TlPbFCl2 [P21/m] by r²SCAN+rVV10 (remark: without LO-TO splitting) → maximum zone-center phonon frequency (no LO-TO splitting) 380 cm-1
CaCrMnP2 [I-4m2], +3% biaxial strain in the (100) plane, other dimensions held by hybrid DFT (HSE06) → calculated band gap 0.00 eV
fct PtCo by rSCAN → magnetic moment 1.26 μ_B/atom; vs measured: net moment 1.2 μB/atom
SrCs2H4 [I4/mmm, #139] by DFT (PBEsol) → mean atomic volume 25.0 Å^3/atom
2H-NbS2 [P63/mmc], +2.4% biaxial strain in the (0001) plane, other dimensions held by HSE06+D3(BJ) (remark: without LO-TO splitting) → maximum zone-center phonon frequency (no LO-TO splitting) 414 cm-1; vs measured: unstrained NbS2 (3-layer polytype, R3m): highest zone-centre phonon 450 cm⁻¹ (Raman spectroscopy)
Sn3Se4Te2 [P-3m1, #164], -0.8% uniaxial strain along [11-20] by HSE06+D3(BJ) → calculated band gap 0.00 eV
PtK2As2 [Cmcm, #63] by DFT (r2SCAN) (remark: without LO-TO splitting) → maximum zone-center phonon frequency (no LO-TO splitting) 289 cm-1
MgSn2ZnSe4 [P-42m] by DFT (PBEsol) → lowest zone-center optical phonon frequency (negative if imaginary) 36.58 cm-1
Sn7S2SeTe4 [R3m, #160] by hybrid DFT (HSE06) → calculated band gap 0.32 eV
B4N2PAs [R3m, #160] by DFT (r2SCAN) → lowest zone-center optical phonon frequency (negative if imaginary) 161.4 cm-1
MoVC2 [R3m, #160] by BLYP → formation energy per atom -0.32 eV per atom
Rb2AgZrOF5 [I4mm] by SevenNet-l3i5 (machine-learned potential) (remark: without LO-TO splitting) → maximum zone-center phonon frequency (no LO-TO splitting) 781 cm-1